Simulation summary

With r²SCAN, we obtain for ZrTi3Si8 (space group Amm2) a volume of 14.9 Å³ per atom. With GGA-PBEsol, we obtain for HfZr2GeO8 (space group Pmm2) a volume of 10.8 Å³ per atom. Calculations on orthorhombic PdNi3GeSi (space group Pmma) (at 4.5 GPa) with GGA-PBE yield a volume of 12.3 Å³ per atom. Calculations on HfNbMo2C2 (space group P3m1) with WC yield a volume of 13.5 Å³ per atom. Calculations on SnGeO2 (space group P4/nmm) (+3% biaxial strain in the (001) plane) with r2SCAN+rVV10 yield a volume of 16.0 Å³ per atom. With PET-OMAD-S+D3(BJ) (machine-learned potential), we obtain for ε-InSe (space group P-6m2) a volume of 27.3 Å³ per atom. With GGA-PBE, we obtain for tetragonal Pb2TiNbO6 (space group P4/mmm) (at 5 GPa) a volume of 12.7 Å³ per atom. Calculations on trigonal Zn3SSeTe (space group P3m1) (-0.75% biaxial strain in the (0001) plane) with PET-OMat-S (machine-learned potential) yield a volume of 24.1 Å³ per atom. Calculations on orthorhombic BaGe (space group Cmcm) with GGA-PBEsol yield a volume of 33.4 Å³ per atom. Experiment gives it a volume of 32.45 Å³/atom (diffraction). Calculations on rhombohedral Sc2Se2Te (space group R-3m) with rev-vdW-DF2 yield a volume of 26.2 Å³ per atom. Calculations on Cs2PdI6 (space group Fm-3m) with r2SCAN+D3(BJ) yield a volume of 40.6 Å³ per atom. Calculations on rhombohedral GeBiSbTe4 (space group R3m) (-1.5% biaxial strain in the (0001) plane) with LDA yield a volume of 29.9 Å³ per atom. Calculations on orthorhombic Ga2AsCl (space group Pmn21) (-1% biaxial strain in the (001) plane) with PET-MAD-S 1.6 (machine-learned potential) yield a volume of 26.4 Å³ per atom. With MACE-MPA-0 (machine-learned potential), we obtain for trigonal CrMnSe2 (space group P-3m1) (remark: not the ground state) a volume of 19.3 Å³ per atom. Calculations on orthorhombic ZnB4Sn (space group Pmmm) (at 16 GPa) with rev-vdW-DF2 yield a volume of 9.9 Å³ per atom. With LAK, we obtain for rutile GeO2 (space group P42/mnm) a volume of 9.5 Å³ per atom. Measurements on it find a volume of 9.21 Å³/atom (diffraction). With PET-OMat-S (machine-learned potential), we obtain for cubic SrSi2 (space group P4132) (-1.5% biaxial strain in the (111) plane) a volume of 23.0 Å³ per atom. Experiment gives unstrained SrSi2 (P4332) a volume of 23.04 Å³/atom (diffraction). With GGA-PBE, we obtain for tetragonal Pb2CdSeTe2 (space group I4mm) (+2% biaxial strain in the (001) plane) a volume of 32.5 Å³ per atom. With PET-OMat-S+D3(BJ) (machine-learned potential), we obtain for elpasolite Cs2LiYCl6 a volume of 28.4 Å³ per atom. As measured, it has a volume of 28.82 Å³/atom (diffraction). With PET-MAD-S 1.6 (machine-learned potential), we obtain for W3MoSi8 (space group C2/m) (-2.25% uniaxial strain along [100]) a volume of 13.1 Å³ per atom. Calculations on trigonal ordered Ga0.5Al0.5P (space group P3m1) with LDA yield a volume of 19.9 Å³ per atom. Calculations on ZrSi3O8 (space group P3) with rigid-ion Morse (force field) yield a volume of 18.9 Å³ per atom. Calculations on rhombohedral TiWN2 (space group R-3m) (at 6 GPa) with GGA-PBEsol yield a volume of 9.5 Å³ per atom. With CHGNet 0.3.0 (machine-learned potential), we obtain for tetragonal Li4WO4 (space group I4/m) a volume of 11.0 Å³ per atom. Calculations on orthorhombic Ta2W3 (space group Fmmm) (-1% uniaxial strain along [100]) with GGA-PBEsol yield a volume of 16.3 Å³ per atom. Calculations on rutile TiO2 (space group P42/mnm) (at 7.5 GPa) with GFN1-xTB (tight binding) yield a volume of 8.8 Å³ per atom. Experiment gives TiO2 (P42/mnm) at ambient pressure a volume of 10.41 Å³/atom (diffraction). With GGA-PBE, we obtain for cubic NiSi (space group F-43m) a volume of 17.1 Å³ per atom. As measured, NiSi (Pnma) has a volume of 12.10 Å³/atom (diffraction). Calculations on Ge5SeTe4 (space group I4/mmm) with GGA-PBEsol yield a volume of 24.9 Å³ per atom. Calculations on C49 TiSi2 (space group Cmcm) with GGA-PBE yield a volume of 14.4 Å³ per atom. When TiSi2 (Fddd) is measured, the volume is 14.14 Å³/atom (diffraction). Calculations on trigonal ordered CdS0.5Se0.5 (space group P3m1) with GGA-PBE yield a volume of 28.1 Å³ per atom. With GGA-PBEsol, we obtain for monoclinic AsAl2BN4 (space group Cm) (at 6 GPa) a volume of 9.2 Å³ per atom. With MACE-MPA-0 (machine-learned potential), we obtain for rhombohedral Ni3Cu3Sn2 (space group R-3m) (at 5 GPa) a volume of 13.2 Å³ per atom.